We ran PET-OMat-S (machine-learned potential) on PdNiGeSi [Pm] and found that its formation energy per atom is -0.4 eV atom⁻¹. When α-CsPbI$_3$ [Pm$\bar{3}$m] is calculated with SCAN, the formation energy per atom is -1.3 eV atom⁻¹. In experiments on CsPbI3 (Pnma), the formation enthalpy is -1.117 eV/atom (solution calorimetry in DMSO). We ran PBE on Ca$_2$SrPBi [P4/mmm] and found that its formation energy per atom is -0.9 eV atom⁻¹. When Ga$_3$Al$_5$As$_8$ [P3m1] (P3m1 chemical order, 12% hetero-pairs) is calculated with MACE-MPA-0+D3(BJ) (machine-learned potential), the formation energy per atom is -0.4 eV atom⁻¹. We ran PET-OMAD-S (machine-learned potential) on Y$_6$InAlN$_8$ [P$\bar{4}$2m] and found that its formation energy per atom is -1.3 eV atom⁻¹. We ran MACE-MPA-0 (machine-learned potential) on LuScSi2O7 [C2] and found that its formation energy per atom is -3.4 eV atom⁻¹. We ran PBEsol on Y4Bi2NbSbO14 [C2/m] (remark: doubtful: it includes the strain energy of another functional's geometry) and found that its formation energy per atom is -2.6 eV atom⁻¹. When WSiO$_4$ [Pnc2] is calculated with SCAN (remark: doubtful: it includes the strain energy of another functional's geometry), the formation energy per atom is -2.2 eV atom⁻¹. We ran LDA on W$_2$Mo$_2$SSe$_7$ [P3m1] and found that its formation energy per atom is -0.7 eV atom⁻¹. We ran LDA on Ge$_3$SnS$_2$Te$_2$ [P4/mmm] (remark: doubtful: it includes the strain energy of another functional's geometry) and found that its formation energy per atom is -0.1 eV atom⁻¹. We ran MACE-MPA-0 (machine-learned potential) on CoPt$_2$Ni$_3$ [Cm] and found that its formation energy per atom is 0.0 eV atom⁻¹. We ran PBE+U on FeCo$_2$WO$_6$ [P1] and found that its formation energy per atom is -1.7 eV atom⁻¹. We ran SevenNet-0 (machine-learned potential) on ZrSi$_2$N$_4$ [I$\bar{4}$2d] and found that its formation energy per atom is -1.1 eV atom⁻¹. When CuTiS$_2$ [P$\bar{3}$m1] is calculated with r2SCAN, the formation energy per atom is -1.1 eV atom⁻¹. We ran rev-vdW-DF2 on SnSc2Te4 [R-3m] and found that its formation energy per atom is -0.9 eV atom⁻¹. We ran MACE-MPA-0+D3(BJ) (machine-learned potential) on Mg3CdZn2Se6 [P3m1] and found that its formation energy per atom is -0.9 eV atom⁻¹. When Sr$_3$Hf$_3$Al$_2$C$_2$ [P$\bar{4}$m2] is calculated with PET-OMat-S (machine-learned potential), the formation energy per atom is 0.1 eV atom⁻¹. When Zr$_2$V$_2$WMo [C2/m] is calculated with SevenNet-0 (machine-learned potential), the formation energy per atom is -0.1 eV atom⁻¹. We ran PBEsol on Au$_3$CuIn$_4$ [P2/m] and found that its formation energy per atom is -0.2 eV atom⁻¹. We ran PW91 on PbMg3Se2Te2 [Cm] (remark: doubtful: it includes the strain energy of another functional's geometry) and found that its formation energy per atom is -0.9 eV atom⁻¹. When CdHgTe$_2$ [P3m1] is calculated with PBE, the formation energy per atom is -0.3 eV atom⁻¹. When InAlN$_2$ [Cm] is calculated with r2SCAN, the formation energy per atom is -0.8 eV atom⁻¹. We ran PBE on PdFePtNi$_9$ [P4mm] and found that its formation energy per atom is 0.0 eV atom⁻¹. When Ba$_3$SeTe$_2$ [P3m1] (P3m1 chemical order, 31% hetero-pairs) is calculated with PET-OMat-S (machine-learned potential), the formation energy per atom is -1.8 eV atom⁻¹.